{"compound": "TlCs", "space_group": "Fddd", "method": "r2SCAN shifted to the HSE06 gap + spin-orbit coupling", "refractive index at 589 nm for light polarized along a": 2.83, "b-axis refractive index at 589 nm": 2.67, "RI at 589 nm (along c)": 2.30}
{"compound": "CmSeBr", "space_group": "P21/c", "method": "r2SCAN+rVV10 shifted to the HSE06 gap", "refractive index n for 589 nm light polarised nearly normal to the b–c plane": 2.36, "refractive index (589 nm, 4° from c)": 2.56, "b-axis refractive index at 589 nm": 2.57}
{"compound": "Mn2CsP6O18", "space_group": "P-1", "method": "r2SCAN+U shifted to the HSE06 gap", "refractive index n at 44° from [010] (λ = 589 nm)": 2.72, "refractive index (589 nm, 52° from c)": 1.57, "principal refractive index at 589 nm (37° from a)": 1.62}
{"compound": "Ba6Sb3P", "space_group": "P21/c", "method": "r2SCAN+rVV10 shifted to the HSE06 gap", "principal refractive index at 589 nm (5° from a)": 3.62, "refractive index approximately perpendicular to (001) at a wavelength of 589 nm": 3.82, "b-axis refractive index at 589 nm": 3.88}
{"compound": "Tl3TeCl7", "space_group": "Cm", "method": "r2SCAN+rVV10 shifted to the HSE06 gap", "refractive index approximately perpendicular to (001) at a wavelength of 589 nm": 2.20, "b-axis refractive index at 589 nm": 2.26, "principal refractive index at 589 nm (3° from a)": 2.34}
{"compound": "KGe", "space_group": "I41/acd", "method": "r2SCAN shifted to the HSE06 gap", "refractive index perpendicular to the c axis at 589 nm": 4.00, "RI at 589 nm (along c)": 4.16}
{"compound": "CeCsF5", "space_group": "Immm", "method": "r2SCAN shifted to the HSE06 gap", "refractive index at 589 nm for light polarized along a": 1.38, "b-axis refractive index at 589 nm": 1.44, "RI at 589 nm (along c)": 1.45}
{"compound": "melilite-type ZnBa2Ge2O7", "method": "r2SCAN shifted to the HSE06 gap", "refractive index perpendicular to the c axis at 589 nm": 1.75, "RI at 589 nm (along c)": 1.78, "expt.": "refractive index = 1.764 (at 589 nm, greatest principal value), refractive index = 1.752 (at 589 nm, middle principal value)"}
{"compound": "Sr2GeS4", "space_group": "Pnma", "method": "r2SCAN+rVV10 shifted to the HSE06 gap", "refractive index at 589 nm for light polarized along a": 2.10, "b-axis refractive index at 589 nm": 2.10, "RI at 589 nm (along c)": 2.13}
{"compound": "Na3Sr2TaO6", "space_group": "C2/m", "method": "r2SCAN shifted to the HSE06 gap", "refractive index approximately perpendicular to (001) at a wavelength of 589 nm": 1.81, "principal refractive index at 589 nm (6° from a)": 1.86, "b-axis refractive index at 589 nm": 1.86}
{"compound": "GeO2", "space_group": "C2", "method": "r2SCAN shifted to the HSE06 gap", "principal refractive index at 589 nm (48° from a)": 1.58, "b-axis refractive index at 589 nm": 1.58, "refractive index (589 nm, 22° from c)": 1.59, "expt.": "GeO2 (P3221): refractive index = 1.695 (single crystal, at 589 nm, in the basal plane, polarizing microscope)"}
{"compound": "TiZr3Pb4O12", "space_group": "Cm", "method": "r2SCAN shifted to the HSE06 gap", "principal refractive index at 589 nm (41° from a)": 2.36, "b-axis refractive index at 589 nm": 2.42, "refractive index (589 nm, 42° from c)": 2.43}
{"compound": "PdRb2F5", "space_group": "P4/mmm", "method": "r2SCAN shifted to the HSE06 gap", "refractive index perpendicular to the c axis at 589 nm": 1.56, "RI at 589 nm (along c)": 2.71}
{"compound": "Na4P2O7", "space_group": "P212121", "method": "r2SCAN shifted to the HSE06 gap", "refractive index at 589 nm for light polarized along a": 1.51, "b-axis refractive index at 589 nm": 1.51, "RI at 589 nm (along c)": 1.50, "expt.": "refractive index = 1.496 (single crystal, at 589 nm, greatest principal value)"}
{"compound": "OsOCl3", "space_group": "P42/mnm", "method": "r2SCAN+rVV10 shifted to the HSE06 gap", "refractive index perpendicular to the c axis at 589 nm": 2.60, "RI at 589 nm (along c)": 12.04}
{"compound": "TaLiCl6", "space_group": "P-31m", "method": "r2SCAN+rVV10 shifted to the HSE06 gap", "refractive index perpendicular to the c axis at 589 nm": 2.00, "RI at 589 nm (along c)": 2.05}